Calculations on the (1 1 0) facet of cubic TiC (t_film = 12.3 Å) with LDA yield an electron work function of 4.25 eV. When it is measured, the work function is 3.7 eV ((110) face).

Calculations on WC-type ZrTe with revPBE yield an avg. Fermi velocity v_F of 2.737 10⁵ m/s.

With PBE, we obtain for the (11-20) facet of rhombohedral InGaPAs (R3m, rhombohedral) (t_film = 8.3 Å) an electron affinity χ of 3.92 eV.

Calculations on the (0 1 0) facet of monoclinic TaVO5 (P2_1/m, monoclinic) (t_film = 5.6 Å) with PBEsol yield an electron affinity χ of 4.87 eV.

With PBEsol, we obtain for the (11-20) facet of rhombohedral Mg2Cd2HgS5 (R3m, rhombohedral) (t_film = 8.2 Å) an E_surf of 0.45 J/m^2.

Calculations on the (1 0 0) facet of orthorhombic ordered Ti0.5Zr0.5 (Pmmn, orthorhombic) (t_film = 9.2 Å) with PET-MAD-S 1.6 (machine-learned potential) yield an E_surf of 1.85 J/m^2.

Calculations on a two-dimensional crystal of tetragonal ordered GaSb0.5As0.5 (P4mm, tetragonal) (layer count 3) with PBE+D3(BJ) yield a N(E) within ~0.2 eV of E_F of 0.265 states/eV per atom.

Calculations on a neutral vacancy on the Al sublattice (site 2 of 2) in orthorhombic ordered Ga0.25Al0.75N (C222, orthorhombic) (-2.4% biaxial strain in the (110) plane (cubic {100}), 32-atom supercell) with HSEsol (remark: doubtful: the run may have ended in a false, metastable or unconverged electronic or spin state) yield a calculated largest energy gap near the Fermi level of 3.169 eV, a calculated energy separation between the highest filled and lowest empty states of 0.000 eV, a total magnetization of the cell of 0.000 μ_B and a highest spin magnetic moment among all atomic sites of 0.000 μ_B. Experimentally, Ga0.25Al0.75N (alloy, wurtzite, P63mc) has a band gap of 5.25 eV (film, 300 K, deep-UV photoluminescence).

With PBE, we obtain for the (1 1 0) facet of monoclinic Ga2NAs (C2/m, monoclinic) (t_film = 10.2 Å) a N(E) within ~0.2 eV of E_F of 0.383 states/eV per atom.

Calculations on the (0 0 1) facet of rutile VO2 (t_film = 7.1 Å) with PBEsol (remark: doubtful: it includes the strain energy of another functional's geometry) yield an E_surf of 1.41 J/m^2.

With PBE, we obtain for hexagonal ordered Al0.75Ga0.25P (P6_3mc, hexagonal) a density of 2.731 g cm⁻³, an average nearest-neighbour interatomic distance of 2.380 angstrom, a cell length a of 7.770 angstrom, a lattice parameter c of 6.387 angstrom and an average nearest-neighbor distance around P (CN = 4) of 2.384 angstrom.

With rev-vdW-DF2, we obtain for monoclinic Bi2O2Te (C2/m, monoclinic) a calculated band gap of 0.00 eV.